DFT results

Rh3AuZn2 (space group P4/mmm) by PBEsol -> volume 13.9 A^3/atom
monoclinic YLuGe$_{2}$O$_{7}$ (space group C2) by LDA (remark: doubtful: it includes the strain energy of another functional's geometry) -> formation energy per atom -2.91 eV per atom
rhombohedral bismuth ferrite (space group R3c), uniaxial strain ∥ [0001]: -1% by HSE06 -> net spin moment 0.00 μB/atom [lab value: BiFeO3 (perovskite): saturation moment per atom 0.01 μB (in a saturating field, 5 K, weak ferromagnetism of canted antiferromagnet, epitaxial film, SQUID magnetometry)]
tetragonal Ga$_{2}$Te$_{3}$ (gallium(III) telluride) (space group I4$_{1}$md), (001)-plane biaxial strain: -1.5% by PBEsol (remark: doubtful) -> direction-averaged optical dielectric constant 8.604, n$_{avg}$ (long-wavelength limit, mean over directions) 2.933
TaW5 (space group P-1) by rVV10 -> near-Fermi-level density of states (DOS, window half-width ≈ 0.4 eV) 0.383 states/eV per atom
Rh2CuInB (space group P4/mmm) by PBEsol -> elastic constant C$_{33}$ 326.2 GPa, elastic constant C$_{44}$ 31.79 GPa, intraband plasma frequency ω$_{p}$ (isotropic average) 4.516 eV, free-carrier plasma energy in the ab plane 3.833 eV, ħω_p,c 5.638 eV, product of resistivity and electron mean free path, averaged over directions 15.85 10⁻¹⁶ Ω m²
B1 lead selenide, uniaxial strain ∥ [111]: -2.4% by PET-OMAD-S (machine-learned potential) -> minimum optical phonon frequency ω$_{min}$ at the Γ point (imaginary modes negative) 48.31 1/cm
monoclinic KGaSe$_{2}$ (space group C2/c), (001)-plane biaxial strain: +1.6% by PET-OMAD-S (machine-learned potential) -> energy relative to the unstrained structure 1.114 meV/atom, avg. in-plane stress (+ = tension) 0.375 GPa
CuGaW2O6 (space group R3), -0.8% biaxial strain in the (0001) plane by HSE06 -> volume 10.4 A^3/atom
TaZr2Se6 (space group P-3m1) by HSE06+D3(BJ) -> volume 22.4 A^3/atom
cubic Co$_{4}$N (tetracobalt nitride) (space group Pm-3m) by r2SCAN -> near-Fermi-level density of states (DOS, window half-width ≈ 0.2 eV) 0.974 states/eV per atom, spin polarization P close to the Fermi level -79.85 %, highest spin magnetic moment among all atomic sites 2.099 μ_B [lab value: Co4N (Pm-3m): ordered moment 1.75 μB (film, for Co, 17 K, polarised neutron reflectivity at 0.5 T)]
orthorhombic Ba$_{2}$CuO$_{3}$ (space group Immm), (001)-plane biaxial strain: -0.75% by PBEsol -> near-Fermi-level density of states (DOS, window half-width ≈ 0.2 eV) 0.116 states/eV per atom, energy relative to the unstrained structure 0.935 meV/atom, avg. in-plane stress (+ = tension) -1.219 GPa
NiPt5Fe2 (space group I4/mmm) by EAM (force field) -> Hill shear modulus 68.07 GPa, E$_{VRH}$ 186.7 GPa, maximum phonon frequency at Γ (simulation cell) 220.6 1/cm, enthalpy of mixing ΔH$_{mix}$ from the Pm-3m end members Ni$_{3}$Fe and Pt$_{3}$Fe -38.14 meV/atom, isotropic Poisson ratio (VRH) 0.371, longitudinal sound velocity v$_{l}$ (polycrystalline) 4.319 km s⁻¹
rhombohedral LaYSbTe (space group R3m) by r2SCAN -> formation energy per atom -1.63 eV per atom
orthorhombic Ga$_{5}$NP$_{3}$As (space group Imm2) by r2SCAN -> hole effective mass (harmonic mean over directions) 0.204 m0
trigonal AsP (space group P-3m1) by r2SCAN+D3(BJ) -> volume 23.0 A^3/atom